{"formula": "Co3Sn2S2", "sg": "R-3m", "case": "spins ferromagnetic", "xc": "WC", "calculated bandgap [eV]": 0.00, "lab value": "Co3Sn2S2 (R-3m): band gap 0 eV (metallic, no gap)"}
{"formula": "NaCl-type AgCl", "case": "relaxed from the rocksalt structure", "xc": "GW (G0W0 from PBE)", "calculated bandgap [eV]": 2.13, "lab value": "band gap 3.33 eV (approximate)"}
{"formula": "Ge₄OS₃", "sg": "Pm", "case": "[010] axis strained uniaxially by -2.4%", "xc": "HSE06@PBE", "calculated bandgap [eV]": 1.44}
{"formula": "ordered Ga₀.₂₅Al₀.₇₅N", "sg": "Pm", "xc": "HSE06@PBE", "calculated bandgap [eV]": 4.90, "lab value": "Ga0.25Al0.75N (alloy, wurtzite, P63mc): band gap 5.25 eV (film, 300 K, deep-UV photoluminescence)"}